MnKNaF₄ in I4mm, No. 107
functional: vdW-DF
largest spin moment on one atom: 4.592 μB

Zn8Se7Te in R3m, -0.75% uniaxial strain along [0001]
functional: Stillinger-Weber (force field)
volume: 23.5 Å³ per atom

FeMnO₃ in R3c, No. 161
functional: PET-OMat-S (machine-learned potential)
volume: 10.7 Å³ per atom

strontium titanium trioxide in P4mm, No. 99, +1.6% biaxial strain in the (001) plane
functional: r²SCAN
mean electron effective mass: 0.63 electron masses
expt.: SrTiO3 (Pm-3m): electron mass 1.8 mₑ (roughly, a density-of-states mass, at light doping, below 9 K, from the electronic specific heat, on Nb-doped single crystals)